SbNbO₄ in P-4m2, No. 115; PBE; average volume per atom: 12.5 Å³/atom; vs measured: SbNbO4 (Pna21): volume 13.47 Å³/atom (diffraction)
Eu3Pd6Ge2 in Im-3m; PBE+U; formation energy per atom: -0.66 eV atom⁻¹